According to HSE06+D3(BJ), C20H8N2S4 [P21] (at 1.5 GPa) has an effective mass of electrons of 7.16 m0. According to Stillinger-Weber (force field), ZnS [P63mc] (+2.4% uniaxial strain along [11-20]) has a volume per atom of 19.9 Å^3/atom. When unstrained ZnS (10-layer polytype, P63mc) is measured, the volume is 19.76 Å³/atom (diffraction). According to r2SCAN+D3(BJ), tetragonal perovskite SrSnO3 (under biaxial strain of +3% in the (001) plane) (remark: doubtful) has a directional harmonic mean hole mass ⟨1/mh*⟩⁻¹ of 1.647 m0. At the AM05 level, Mg5Ir6Al [Immm] shows a theoretical VBM–CBM gap of 0.00 eV. At the MS2 level, Cr3Mo3Si2 [R-3] (at a pressure of 2.5 GPa) shows a theoretical VBM–CBM gap of 0.00 eV. At the DFT (r2SCAN) level, Y4N2STe2 [C2/m] shows an effective mass of electrons of 0.63 m0. According to DFT (r2SCAN), YbBi2O4I [P4/mmm] has a volume per atom of 18.5 Å^3/atom. In experiments on it, the volume is 17.92 Å³/atom (diffraction). According to DFT-PBEsol, LiAlSe2 [I-42d] has an E_f of -1.06 eV/atom.